First-principles data

We ran DFT (PBE) on a neutral v_{Li} center in Li2HgI4 in P-42m, No. 111 (28 atoms per supercell, pure elements as reference) and found that its energy of formation is 3.29 eV.
When SnTiO4 in Pmn2_1, No. 31 is calculated with MACE-MPA-0 (machine-learned potential), the atomic volume is 11.6 Å^3/atom.
When Ca2As5P in Cm is calculated with DFT (PBEsol), the atomic volume is 21.8 Å^3/atom.
When nickeline (nickel monoarsenide) is calculated with DFT (PBE), the N(E) within ~0.4 eV of E_F is 0.570 states/eV per atom.
We ran rev-vdW-DF2 on a freestanding sheet of CdI2-type cobalt(IV) oxide (thickness 1 layer) and found that its cleaving energy is 0.36 J/m^2.
When the (0 1 0) surface plane of ditantalum pentoxide (Ta2O5) in Cmmm, No. 65 (t_film = 19.3 Å) is calculated with r2SCAN meta-GGA, the IP is 5.84 eV.
Experimentally, Rb (Im-3m) has a plasma energy of 3.65 eV (from optical plasma edge, core polarisation neglected). We ran DFT (PBEsol) on Rb in Im-3m and found that its N(E) within ~0.4 eV of E_F is 0.895 states/eV per atom, its Drude ħω_p (rms average over x, y and z) is 3.821 eV and its directionally averaged resistivity–mean free path product is 24.60 10⁻¹⁶ Ω m².
We ran DFT (PBE) on the (110) surface of TiNiCu in I4mm (8.7 Å film) and found that its WF is 4.26 eV.
We ran SCAN on MgNiH3 in Pm-3m, No. 221 and found that its N(E) within ~0.4 eV of E_F is 0.119 states/eV per atom.
When PtNiAl3 in P3m1, No. 156 is calculated with DFT (PBE), the incompressibility is 140 GPa.
When Sc2GeSiO7 in Cm, No. 8 is calculated with revPBE (remark: doubtful), the orientationally averaged effective hole mass (harmonic average) is 3.024 m0.
Experiment gives PbTe (Fm-3m) an ionisation energy of 5 eV (photoemission threshold). We ran r2SCAN meta-GGA on the rock-salt lead monotelluride (0 0 1) surface (t_film = 9.6 Å) and found that its IP is 4.56 eV.
When CoNiAl2 in P4/mmm is calculated with DFT (PBE), the N(E) within ~0.4 eV of E_F is 0.478 states/eV per atom, the spin polarization near E_F is 11.83 % and the largest on-site spin moment is 0.542 Bohr magnetons.
We ran DFT (PBE) on the Ga2AlNAs2 (0 1 0) surface in Imm2, No. 44 (t_film = 3.8 Å) and found that its IP is 4.50 eV.
We ran DFT-LDA on a neutral v_{In} center (4-fold site) in In2AlNSb2 in P3m1, No. 156 (24 atoms per supercell, pure elements as reference) (remark: doubtful: it includes the strain energy of another functional's geometry) and found that its energy of formation is 0.87 eV.
As measured, bulk BiSbSe2Te (alloy, R-3m) has a band gap of 0.16 eV (300 K, onset of infrared transmittance). When a freestanding sheet of BiSbSe2Te in R3m, No. 160 (thickness 1 layer) is calculated with HSE06@PBE, the computed E_g is 1.35 eV.